Compound  Space group  Case  Theory  Remark  Electron affinity (EA) [eV]  lab value
ordered InAs0.5P0.5(11-20) slab  P3m1  4.2 Å thick layer  LDA  -  3.78  -
2H-SnS2  P-3m1  sheet, 1 layer  PBE+D3  -  5.19  SnS2 (P-3m1): electron affinity = 4.16 eV (single crystal, 300 K, slight surface contamination, possible band bending, XPS and IPES)
InSbSeTe2  R3m  2D form, layer number N = 1  LDA  doubtful  4.60  -
α-CsCl(110) slab  Pm-3m  11.2 Å thick layer  RPBE  -  0.80  -
TiPtSiGe(100) slab  Pmn21  3.7 Å thick layer  LDA  -  4.31  -
ScSbSeTe2  R3m  sheet, 1 layer  HSEsol  doubtful  3.23  -
GaAl3N3P(11-20) slab  P3m1  5.0 Å thick layer  revPBE  -  3.73  -
PbSbAsO6(11-20) slab  P312  7.8 Å thick layer  r2SCAN  -  4.66  -
Sr2CN2Cl2(100) slab  C2/m  14.3 Å thick layer  PBEsol  -  1.16  -
ordered Hf0.5Ti0.5O2(010) slab  Pc  14.2 Å thick layer  vdW-DF-cx  -  4.87  -
TaWS4  Cm  2D form, layer number N = 1  MS2  -  5.76  -
ordered Ba0.5Sr0.5O(11-20) slab  R-3m  5.7 Å thick layer  PBE  -  1.70  -
α-TiCl3  -  2D form, 2-layer  r2SCAN  -  5.06  -
r-BN  R3m  2D form, 3-layer  rev-vdW-DF2  doubtful  1.57  BN (cubic, F-43m): electron affinity = -0.3 eV
SnO2(0001) slab  P3121  12.8 Å thick layer  PBE  -  5.90  SnO2 (P42/mnm): electron affinity = 4.8 eV
In2GaPAs2  P3m1  (11-20) surface, 4.2 Å film  PBE  -  3.62  -
RbNaF2  P4/mmm  (110) surface, 13.2 Å film  LAK  -  0.73  -
InTe  R3m  sheet, 2 layers  r²SCAN+D3(BJ)  doubtful  4.00  -
ordered In0.5Ga0.5S0.5Se0.5  P3m1  2D form, 2-layer  LDA  -  4.99  -
1T-PtSe2  P-3m1  sheet, 1 layer  LDA  -  4.54  -
Cu2CdTiS4(100) slab  I-42m  5.4 Å thick layer  PBE  -  4.56  -
Ge2Si(001) slab  C2/c  H-passivated thin film, t = 12.9 Å  HSE06@PBE  -  3.33  -
MnBi2Te4  R-3m  2D form, 2-layer  optB88-vdW  -  4.05  -
In3P2As  Imm2  (100) surface, 6.3 Å film  PBEsol  -  4.63  -
altaite (PbTe)  -  (001) surface plane, 6.6 Å thick layer  PBE  -  3.34  PbTe (Fm-3m): electron affinity = 4.6 eV (photoemission)
Ge2Sb2S5  P-3m1  sheet, 1 layer  HSE06@PBE  -  4.75  -
ordered Ga0.2Al0.8P0.6As0.4(11-20) slab  R3m  7.9 Å thick layer  PBEsol  -  4.38  -
cotunnite-type CaH2(100) slab  Pnma  8.9 Å thick layer  HSE06@PBE  -  1.69  -
Hf4PtS8TeSe  -  2D form  PBE  -  4.93  -
LiF  Fm-3m  (110) surface, 10.1 Å film  r2SCAN  -  0.61  LiF (Fm-3m): electron affinity = 1 eV (nanostructure, 15 nm nanocrystalline film on Si(001), not epitaxial, (e)
ordered In0.25Ga0.75N(010) slab  Cm  6.5 Å thick layer  HSE06@PBE  -  4.09  -
PbSnSTe(11-20) slab  R3m  6.6 Å thick layer  LDA  -  4.33  -